DFT results

DFT-r2SCAN run on calcium beryllium aluminum silicide Ca2BeAl2Si3 (P3m1, No. 156) finished: mean atomic volume = 20.4 Å³/atom
DFT-r2SCAN run on Cs2SnF4 (I4/mmm) finished: mean atomic volume = 23.8 Å³/atom
DFT-PBEsol run on LuBeAlO4 (Pnma) finished: mean atomic volume = 10.1 Å³/atom
r²SCAN+rVV10 run on mercury selenide (Pm, No. 6) finished: mean atomic volume = 31.8 Å³/atom; vs lab value: HgSe (F-43m): volume 28.15 Å³/atom (diffraction)
r²SCAN+U run on NaCa2Mn2(AsO4)3 (I41/acd, No. 142) finished: mean atomic volume = 12.3 Å³/atom
DFT-r2SCAN run on bismuth copper sulfide Bi8Cu7S15 (Pm, No. 6) finished: mean atomic volume = 23.3 Å³/atom
DFT-r2SCAN run on CaLa2Cu2Be4 (Cmmm) finished: mean atomic volume = 19.4 Å³/atom
r²SCAN+U run on Co2(SeO3)F2 (Pnma, No. 62) finished: mean atomic volume = 12.2 Å³/atom; vs lab value: volume 12.16 Å³/atom (293 K, diffraction)
r²SCANh run on pseudobrookite-type Ga2TiO5 finished: mean atomic volume = 11.0 Å³/atom
DFT-r2SCAN run on Ga2Si2O7 (C2/m, No. 12) finished: mean atomic volume = 10.4 Å³/atom
DFT-r2SCAN run on barium copper oxide BaCu2O2 (I41/amd, No. 141) finished: mean atomic volume = 16.5 Å³/atom; vs lab value: volume 16.48 Å³/atom (diffraction)
DFT-r2SCAN run on K5ErMo4O16 (C2/c) finished: mean atomic volume = 16.6 Å³/atom
r²SCANh run on Zn7Be24GeTe32 (P-42m, No. 111) finished: mean atomic volume = 24.2 Å³/atom
DFT-r2SCAN run on K2Li4SrGe24P24 (P4/m, No. 83) finished: mean atomic volume = 23.0 Å³/atom
DFT-r2SCAN run on lithium tantalate (Pnma, No. 62) finished: mean atomic volume = 10.1 Å³/atom; vs lab value: LiTaO3 (R3c): volume 10.57 Å³/atom (293 K, diffraction)
DFT-r2SCAN run on BeGa23Nb5PO48 (Cm, No. 8) finished: mean atomic volume = 11.2 Å³/atom
r²SCAN+U run on iron(III) selenate (R-3, No. 148) finished: mean atomic volume = 14.3 Å³/atom
DFT-r2SCAN run on LiSr2Zn2GaN4 (C2/m, No. 12) finished: mean atomic volume = 13.2 Å³/atom
DFT-r2SCAN run on Ir8Pt2Be3Ga7 intermetallic (P4mm, No. 99) finished: mean atomic volume = 13.1 Å³/atom
DFT-r2SCAN run on FeGaSiO5 (Pnma, No. 62) finished: mean atomic volume = 11.6 Å³/atom
DFT-r2SCAN run on tantalum nickel phosphide Ta4Ni3P4 (Pm, No. 6) finished: mean atomic volume = 13.5 Å³/atom
r²SCAN+rVV10 run on Bi4Cu4O4S5 (P4/mmm, No. 123) finished: mean atomic volume = 16.9 Å³/atom
DFT-r2SCAN run on Mn3Fe3BP2 (P-62m) finished: mean atomic volume = 10.9 Å³/atom
r²SCAN+D4 run on Sb4Te (P-3m1, No. 164) finished: mean atomic volume = 31.3 Å³/atom
DFT-HSE06 run on HoGa2 (P6/mmm) finished: mean atomic volume = 20.6 Å³/atom; vs lab value: volume 20.51 Å³/atom (diffraction)
DFT-r2SCAN run on lanthanum zirconium vanadium nitride La2ZrV2N6 (I4/mmm, No. 139) finished: mean atomic volume = 12.6 Å³/atom
DFT-r2SCAN run on Ag23SnTcSb7O32 (C2, No. 5) finished: mean atomic volume = 13.9 Å³/atom
r²SCAN+D4 run on LiGeSeS (P21, No. 4) finished: mean atomic volume = 23.1 Å³/atom
r²SCANh run on Ge6Si6PS26 (P1, No. 1) finished: mean atomic volume = 23.2 Å³/atom
r²SCAN+rVV10 run on Mn2Ta3S6 (C2221) finished: mean atomic volume = 16.7 Å³/atom
r²SCAN+U run on titanium tungsten oxide Ti4W6O25 (Cmcm, No. 63) finished: mean atomic volume = 17.1 Å³/atom
r²SCAN+U+rVV10 run on cobalt manganese oxide Co4Mn9O26 (P321, No. 150) finished: mean atomic volume = 10.7 Å³/atom